formula  space group  case  functional  volume [Å³/atom]  experimental value
NaSb₃Te₂  P3̄m1  -  r²SCAN  31.1  -
BePO₂N  Cc  -  r²SCAN  10.2  -
NiBeSi  Pnma  -  r²SCAN  10.1  -
Ta2VRh  Fm-3m  -  revTPSS  15.3  -
Cs2ZrTe3  Cmcm  -  r²SCAN  46.0  -
SnZn₂SiSb₄  I4̄  -  HSE  29.6  -
Sc₃Y  Cmcm  -  r²SCAN  27.2  -
LaCa₂Na₅N₂  P3̄m1  -  vdW-DF-cx  29.1  -
HfTaN2  P63/mmc  -  r²SCAN  11.0  -
Bi₄AlCs  Pnma  -  r²SCAN+rVV10  38.4  -
Mn3Al22C14  P2/c  -  r²SCAN  12.0  -
BaPbV2O7  P21/c  -  r²SCAN+rVV10  15.3  -
ZnHgCs₂P₂  C2/m  -  HSE  37.5  -
MoNbZrScC₄  P3m1  -  r²SCAN  11.6  -
InNaTe₂  I4̄2d  -  r²SCAN  38.4  InNaTe2 (I4/mcm): volume = 31.53 Å³/atom (diffraction)
rhombohedral Lu6MoO12  R-3  -  r²SCAN  12.8  -
rubidium beryllium phosphate  Pna2₁  -  r²SCAN  13.2  -
YTh3C2As2  C2  -  r²SCAN  21.2  -
Be2B2O5  Cm  -  r²SCAN  7.2  -
ScSb  F-43m  -  HSE06+D3  34.0  ScSb (Fm-3m): volume = 24.87 Å³/atom (diffraction)
TiHf₂C₃  P3̄m1  -  r²SCAN  11.7  -
Y₂La₄O₉  C2/m  -  r²SCAN  15.9  -
copper diphosphide  P2₁/c  -  r²SCAN  16.0  volume = 16.14 Å³/atom (diffraction)
NiHgO₃  P6₃/m  non-spin-polarized  r²SCAN+U  12.3  -